| Crystal | Symmetry | Method | Result | observed |
|---|---|---|---|---|
| BaPb3Co5Mn3F24 | P1 | DFT-HSE06 | computed least direct gap 4.69 eV; density 5.06 g/cm³; energy above competing phases 52 meV/atom | - |
| cubic indium(III) nitride | - | DFT-HSE06 | computed least direct gap 0.47 eV | band gap 0.61 eV (zincblende, direct) |
| HfTa2O3(PO4)2F2 | P21 | DFT-HSE06 | computed least direct gap 4.43 eV; computed band gap with spin-orbit coupling 4.36 eV | - |
| Li2CdSnTe4 | Pmn21 | DFT-HSE06 | computed least direct gap 1.75 eV | - |
| BaSrTaNbO7 | Cm | DFT-HSE06 | computed least direct gap 3.71 eV; computed band gap with spin-orbit coupling 3.24 eV | - |
| La2Se3 | Pnma | DFT-HSE06 | computed least direct gap 1.30 eV; computed band gap with spin-orbit coupling 1.15 eV | La2Se3 (I-43d): band gap 2.3 eV |
| Cu2MgSiS4 | Pmn21 | DFT-HSE06 | computed least direct gap 3.06 eV; density 3.37 g/cm³; energy above competing phases -26 meV/atom | band gap 3.2 eV (powder, UV/Vis/NIR diffuse reflectance), density 3.392 g/cm³ (orthorhombic, from X-ray cell) |
| AlSi2S | P-3m1 | DFT-HSE06 | computed least direct gap 1.91 eV; density 2.14 g/cm³; energy above competing phases 10 meV/atom | - |